Compound & Symmetry & System & Theory & Remark & Result & expt. \\
\hline
BaSrCdP$_2$ & Cmc2$_1$ & - & PBEsol & doubtful & CBM effective mass 0.19 m₀ & - \\
ordered Cd$_{0.25}$Zn$_{0.75}$S & R3m & under 1.5 GPa & DD-r2SCANH & - & calculated E$_g$ 3.31 eV & Cd0.25Zn0.75S (alloy, P63mc): band gap 3.2 eV (film, optical absorption) \\
CuNb$_2$Sb$_3$ & P$\bar{4}$m2 & +1.5% axial strain along [001] at fixed cross-section & TM & - & mean density of states in a window of roughly ±0.2 eV centred on E$_F$ 0.627 states/eV per atom; strain energy 2.893 meV/atom; uniaxial stress (+ tensile, − compressive) 3.483 GPa & - \\
NiPt$_2$Cu & Pmmm & - & PBEsol & - & volume 13.1 A^3/atom & - \\
Pd2AuAl & P4/mmm & - & r2SCAN & - & mean density of states in a window of roughly ±0.2 eV centred on E$_F$ 0.301 states/eV per atom; Fermi-surface average of v$_F$ 8.669 10⁵ m/s; Drude plasma energy ħω_p averaged over directions 6.691 eV; ab-plane unscreened plasma frequency 6.294 eV; unscreened plasma frequency along c 7.422 eV; direction-averaged resistivity scaling figure of merit (ρ$_{0λ}$) 10.90 10⁻¹⁶ Ω m² & - \\
Li$_4$AgCl$_5$ & R3m & - & r2SCAN & - & E$_f$ -1.77 eV/atom & - \\
YAu$_2$AgGa$_2$ & P$\bar{3}$m1 & - & PBEsol & - & volume 18.4 A^3/atom & - \\
H$_4$K$_4$SSe$_2$Te & Cm & - & r2SCAN+D3(BJ)-ATM+SOC & - & calculated direct band gap 3.212 eV & - \\
ScAu$_2$Sn & I4/mmm & - & rev-vdW-DF2 & - & E$_f$ -0.55 eV/atom & - \\
Zn2HgO3 & R-3m & - & SevenNet-0 (machine-learned potential) & - & E$_f$ -0.98 eV/atom & - \\
BaAl$_2$TiO$_6$ & R$\bar{3}$ & - & HSE06 & doubtful & m$_h$* (harmonic average over directions) 1.939 m₀ & - \\
AlAs$_3$BIn & No. 156 & - & LDA & without LO-TO splitting & top zone-centre optical mode 618 1/cm & - \\
Ga$_6$P$_2$AsSb$_3$ & P3m1 & - & AM05 & - & E$_f$ -0.19 eV/atom & - \\
NbW & Cmmm & under 2.5 GPa & r2SCAN & - & lattice constant a 3.206 Å; b 4.543 Å; lattice parameter c 4.554 Å; ρ 13.86 g/cm3; average nearest-neighbor distance 2.780 Å; shortest Nb–neighbor distance in the first coordination shell 2.780 Å & - \\
ordered Sc$_{0.2}$In$_{0.8}$N & I4/m & - & PBEsol & - & CBM effective mass 0.13 m₀ & - \\
Hg$_2$SiSe$_4$ & I$\bar{4}$ & - & MACE-MPA-0 (machine-learned potential) & - & elastic constant C$_{44}$ 17.55 GPa; highest Γ-point phonon frequency of the simulation cell 364.0 1/cm; polycrystalline Poisson's ratio ν (Hill average) 0.285; longitudinal sound velocity v$_l$ (polycrystalline) 2.804 km s⁻¹; aggregate shear-wave velocity V$_S$ 1.537 km s⁻¹; Debye temperature from elastic constants 168.3 K & - \\
Hf$_2$TiMnAl$_3$ & P6mm & under uniaxial strain of +2% in the [11$\bar{2}$0] direction & PBEsol & - & magnetic moment 0.16 Bohr magnetons per atom & - \\
Mg$_4$LaCd & P4/mmm & - & r2SCAN & - & E$_f$ -0.09 eV/atom & - \\
LaBiAl$_2$O$_6$ & Imm2 & under uniaxial strain of +1.5% in the [100] direction & HSE06 & without LO-TO splitting & top zone-centre optical mode 766 1/cm & - \\
Mg2AlGa3O8 & R-3m & +3% shear strain between [11-20] and [1-100] & PBEsol & - & lowest Γ-point phonon frequency excluding acoustic modes (imaginary reported as negative) 132.1 1/cm; ⟨ε$_∞$⟩ 3.588; n$_{avg}$ (long-wavelength limit, mean over directions) 1.894 & - \\
B$_5$Al$_3$P$_5$As$_3$ & P3m1 & - & LDA & doubtful: it includes the strain energy of another functional's geometry & E$_f$ -0.15 eV/atom & - \\
Co$_4$PtNi & P6/mmm & under 3 GPa & PBEsol & - & magnetic moment 1.33 Bohr magnetons per atom & - \\
C11b Ti$_2$Pd & - & -2.25% axial strain along [100] at fixed cross-section & HSE06 & - & calculated E$_g$ 0.00 eV & - \\
Cs$_2$K$_2$GaI$_5$ & C2 & - & r2SCAN & - & volume 49.5 A^3/atom & - \\